First-principles data

At the DFT (r2SCAN) level, K₂NiAs₂ [Cmcm] shows a volume of 28 Å³ per atom. Measurements on it find a volume of 26.32 Å³/atom (diffraction).

At the DFT (r2SCAN) level, TiF3 [Pm-3m] shows a volume of 15 Å³ per atom. In the lab, TiF3 (R-3c) shows a volume of 14.53 Å³/atom (diffraction).

According to r²SCAN+U, Cs2Fe(SO4)F2 [P21/m] has a volume of 18 Å³ per atom.

According to r²SCAN+rVV10, MnPtF6 [R-3] has a volume of 13 Å³ per atom. Measurements on it find a volume of 13.30 Å³/atom (diffraction).

At the DFT (r2SCAN) level, NaPtAs [I4₁md] shows a volume of 21 Å³ per atom.

According to DFT (r2SCAN), Si2O3F2 [I213] has a volume of 22 Å³ per atom.

According to DFT-PBE, thulium(III) sulfide (Tm₂S₃) [R3̄c] has a volume of 24 Å³ per atom. Measurements on it find a volume of 24.11 Å³/atom (diffraction).

According to r²SCAN+rVV10, Ba₂ScO₃I [P4/nmm] has a volume of 21 Å³ per atom.

At the DFT (r2SCAN) level, sodium yttrium sulfide (NaYS₂) [R3̄m] shows a volume of 23 Å³ per atom. As measured, NaYS2 (R-3m) has a volume of 22.49 Å³/atom (302 K, diffraction).

According to hybrid DFT (HSE06), SrGeN₂ [I4̄2d] has a volume of 14 Å³ per atom.

According to r²SCAN+rVV10, CsNi₂Se₂ [I4/mmm] has a volume of 22 Å³ per atom.

At the r²SCAN+rVV10 level, La6MgInC2 [Pmc21] shows a volume of 29 Å³ per atom.